{"formula": "SnPtS4", "sg": "P3m1", "xc": "HSE06@PBE", "remark": "doubtful: the step to a band edge, which was taken from another method's bands, may not hold here", "calculated widest DOS gap near the Fermi level EF [eV]": 1.385, "calculated E_gap (HOMO-LUMO) [eV]": 1.385}
{"formula": "ordered GaTe₀.₂₅Se₀.₇₅", "sg": "P3m1, no. 156", "case": "silicon-for-gallium substitution (site 4 of 4), with 6.25% silicon", "xc": "PBE+D3(BJ)", "calculated widest DOS gap near the Fermi level EF [eV]": 0.208, "calculated E_gap (HOMO-LUMO) [eV]": 0.000}
{"formula": "Bi₃SbSe₂Te₄", "sg": "Cm, no. 8", "case": "neutral missing selenium atom (site 2 of 2), periodic cell with 30 atoms", "xc": "HSE06@PBE", "calculated widest DOS gap near the Fermi level EF [eV]": 0.445, "calculated E_gap (HOMO-LUMO) [eV]": 0.445}
{"formula": "SnSi₅C₆", "sg": "P3m1, no. 156", "xc": "HSE", "calculated widest DOS gap near the Fermi level EF [eV]": 1.580, "calculated E_gap (HOMO-LUMO) [eV]": 1.580}
{"formula": "Zr₂SrBaO₆", "sg": "Imm2, no. 44", "case": "chlorine-for-oxygen substitution (site 2 of 3), with 16.7% chlorine", "xc": "r²SCAN", "calculated widest DOS gap near the Fermi level EF [eV]": 3.622, "calculated E_gap (HOMO-LUMO) [eV]": 0.000}
{"formula": "InGaTe2", "case": "Cd substituting for Ga in a sheet, 1 in 9", "xc": "GGA-PBE", "calculated widest DOS gap near the Fermi level EF [eV]": 0.817, "calculated E_gap (HOMO-LUMO) [eV]": 0.000}
{"formula": "Cd₃S₂Se", "sg": "P3m1, no. 156", "case": "neutral missing sulfur atom (site 4 of 4), periodic cell with 36 atoms", "xc": "GGA-PBE", "calculated widest DOS gap near the Fermi level EF [eV]": 0.920, "calculated E_gap (HOMO-LUMO) [eV]": 0.920}
{"formula": "ordered In₀.₂₅Ga₀.₇₅Se", "sg": "P3m1, no. 156", "xc": "HSE", "calculated widest DOS gap near the Fermi level EF [eV]": 1.528, "calculated E_gap (HOMO-LUMO) [eV]": 1.528}
{"formula": "Sn₃ZrO₈", "sg": "Immm, no. 71", "xc": "HSE06@PBE", "calculated widest DOS gap near the Fermi level EF [eV]": 3.517, "calculated E_gap (HOMO-LUMO) [eV]": 3.517}
{"formula": "Sn₂SiGeO₈", "sg": "Immm, no. 71", "xc": "LAK", "calculated widest DOS gap near the Fermi level EF [eV]": 2.546, "calculated E_gap (HOMO-LUMO) [eV]": 2.546}
{"formula": "SnMg₂S₃", "sg": "Immm, no. 71", "case": "neutral missing sulfur atom (site 1 of 2), periodic cell with 30 atoms", "xc": "GGA-PBE", "calculated widest DOS gap near the Fermi level EF [eV]": 0.530, "calculated E_gap (HOMO-LUMO) [eV]": 0.530}
{"formula": "ordered Ge₁.₅Si₁.₅N₄", "sg": "P6̄, no. 174", "case": "carbon-for-nitrogen substitution (next to 2 Ge and 1 Si), sublattice concentration 1/16", "xc": "optB86b-vdW", "calculated widest DOS gap near the Fermi level EF [eV]": 2.026, "calculated E_gap (HOMO-LUMO) [eV]": 0.468}
{"formula": "In3GaSe4", "sg": "P3m1", "case": "neutral In vacancy (site 2 of 3), 32-atom cell", "xc": "LDA", "calculated widest DOS gap near the Fermi level EF [eV]": 0.301, "calculated E_gap (HOMO-LUMO) [eV]": 0.000}
{"formula": "ordered Ga₀.₄Al₀.₆As", "sg": "Cm, no. 8", "case": "silicon-for-gallium substitution (site 1 of 2), sublattice concentration 1/6", "xc": "GGA-PBEsol", "calculated widest DOS gap near the Fermi level EF [eV]": 0.557, "calculated E_gap (HOMO-LUMO) [eV]": 0.000}
{"formula": "ordered Ga₀.₂₅Al₀.₇₅N", "sg": "P3m1, no. 156", "case": "germanium-for-gallium substitution, sublattice concentration 1/4", "xc": "LDA", "calculated widest DOS gap near the Fermi level EF [eV]": 3.166, "calculated E_gap (HOMO-LUMO) [eV]": 0.000, "observed": "Ga0.25Al0.75N (alloy, wurtzite, P63mc): band gap 5.25 eV (film, 300 K, deep-UV photoluminescence)"}
{"formula": "Ga3AlN4", "sg": "P-43m", "case": "neutral Al vacancy, 32-atom cell", "xc": "HSE06@PBE", "calculated widest DOS gap near the Fermi level EF [eV]": 1.469, "calculated E_gap (HOMO-LUMO) [eV]": 0.917, "M_tot per cell [Bohr magnetons]": 3, "largest on-site spin moment [Bohr magnetons]": 0.228, "observed": "Al0.25Ga0.75N (alloy): optical gap 4.2 eV (film, nanostructure, 10 K, approximate absorption edge, waveguide layer in GaN quantum dot heterostructure, photoluminescence excitation)"}
{"formula": "2H-silicon carbide", "sg": "P6₃mc, no. 186", "case": "arsenic-for-carbon substitution, sublattice concentration 1/24", "xc": "SCAN", "calculated widest DOS gap near the Fermi level EF [eV]": 2.321, "calculated E_gap (HOMO-LUMO) [eV]": 0.000, "observed": "undoped SiC (2H, P63mc): band gap 3.33 eV"}
{"formula": "ordered InP₀.₅As₀.₅", "sg": "Cm, no. 8", "case": "selenium-for-phosphorus substitution, -1.5% biaxial strain in the (101̄0) plane (cubic {211}), 25% Se substitution", "xc": "mBJ", "calculated widest DOS gap near the Fermi level EF [eV]": 0.620, "calculated E_gap (HOMO-LUMO) [eV]": 0.000}
{"formula": "AcCl₃ (actinium chloride)", "sg": "P6₃/m, no. 176", "case": "strontium-for-actinium substitution, with 25% strontium", "xc": "r2SCAN+D3(BJ)-ATM", "calculated widest DOS gap near the Fermi level EF [eV]": 5.700, "calculated E_gap (HOMO-LUMO) [eV]": 0.000}
{"formula": "sulvanite-type copper tantalum sulfide", "case": "antimony-for-sulfur substitution, sublattice concentration 1/16", "xc": "GGA-PBEsol", "remark": "doubtful: the moment doesn't fit the electron count, so bands are partly filled on this k-mesh", "calculated widest DOS gap near the Fermi level EF [eV]": 1.450, "calculated E_gap (HOMO-LUMO) [eV]": 0.000, "observed": "undoped Cu3TaS4 (sulvanite, P-43m): band gap 2.75 eV"}
{"formula": "ordered MoS₀.₂₅Se₁.₇₅", "sg": "Pm, no. 6", "xc": "GGA-PBEsol", "calculated widest DOS gap near the Fermi level EF [eV]": 0.722, "calculated E_gap (HOMO-LUMO) [eV]": 0.722}
{"formula": "TiZrSrBaO₆", "sg": "F4̄3m, no. 216", "xc": "r²SCAN", "calculated widest DOS gap near the Fermi level EF [eV]": 2.858, "calculated E_gap (HOMO-LUMO) [eV]": 2.858}
{"formula": "Ge3Si2", "sg": "R-3m", "xc": "HSE06@PBE", "remark": "doubtful", "calculated widest DOS gap near the Fermi level EF [eV]": 0.993, "calculated E_gap (HOMO-LUMO) [eV]": 0.993, "observed": "Si0.4Ge0.6 (alloy, amorphous): optical gap 1.53 eV (film, hydrogenated (about 10 at.% H), E04 gap (absorption 10^4 cm-1), photothermal deflection spectroscopy)"}
{"formula": "ordered In₀.₅Ga₀.₅S", "sg": "P6₃mc, no. 186", "case": "silicon-for-gallium substitution, +1.5% equibiaxial strain parallel to (0001), Si doping level 12.5%", "xc": "HSE", "calculated widest DOS gap near the Fermi level EF [eV]": 1.086, "calculated E_gap (HOMO-LUMO) [eV]": 0.000}
{"formula": "stishovite (silica)", "case": "neutral carbon interstitial, periodic cell with 24 atoms", "xc": "GGA-PBEsol", "calculated widest DOS gap near the Fermi level EF [eV]": 2.140, "calculated E_gap (HOMO-LUMO) [eV]": 2.140, "observed": "undoped SiO2 (P42/mnm): optical gap 8.75 eV (single crystal, 290 K, optical absorption threshold)"}
{"formula": "ordered In₀.₅Al₀.₅N", "sg": "I4̄2d, no. 122", "case": "neutral aluminum-on-indium antisite, periodic cell with 32 atoms", "xc": "PBE0", "calculated widest DOS gap near the Fermi level EF [eV]": 3.357, "calculated E_gap (HOMO-LUMO) [eV]": 3.357, "observed": "In0.5Al0.5N (alloy, wurtzite, P63mc): optical gap 2.56 eV (film, sputtered on sapphire, degenerate n-type 10^20-10^21 cm-3, Burstein-Moss shifted)"}
{"formula": "defect chalcopyrite mercury gallium selenide", "case": "titanium-for-gallium substitution (site 1 of 2), with 25% titanium", "xc": "HSE", "remark": "doubtful", "calculated widest DOS gap near the Fermi level EF [eV]": 0.800, "observed": "undoped HgGa2Se4 (I-4): band gap 1.95 eV (single crystal, photoelectric measurements)"}
{"formula": "ZrSrBaGeO₆", "sg": "F4̄3m, no. 216", "case": "neutral missing strontium atom, periodic cell with 40 atoms", "xc": "TPSS", "calculated widest DOS gap near the Fermi level EF [eV]": 4.268, "calculated E_gap (HOMO-LUMO) [eV]": 0.000}
{"formula": "Zn₂Hg₂S₃Se", "sg": "P3m1, no. 156", "xc": "HSEsol", "calculated widest DOS gap near the Fermi level EF [eV]": 0.530, "calculated E_gap (HOMO-LUMO) [eV]": 0.530}
{"formula": "Zn₄HgS₃Se₂", "sg": "Cm, no. 8", "case": "neutral mercury-on-zinc antisite (site 4 of 4), periodic cell with 30 atoms", "xc": "BLYP+U", "calculated widest DOS gap near the Fermi level EF [eV]": 0.320, "calculated E_gap (HOMO-LUMO) [eV]": 0.320}
{"formula": "W2SSeTe2", "sg": "P3m1", "case": "Sb substituting for Te (site 1 of 2), 1 in 8", "xc": "rev-vdW-DF2", "calculated widest DOS gap near the Fermi level EF [eV]": 0.485, "calculated E_gap (HOMO-LUMO) [eV]": 0.000}
{"formula": "ordered ZnS₀.₅Se₀.₅", "sg": "P3m1, no. 156", "case": "neutral selenium-on-sulfur antisite (site 2 of 3), periodic cell with 48 atoms", "xc": "HSEsol", "calculated widest DOS gap near the Fermi level EF [eV]": 2.594, "calculated E_gap (HOMO-LUMO) [eV]": 2.594}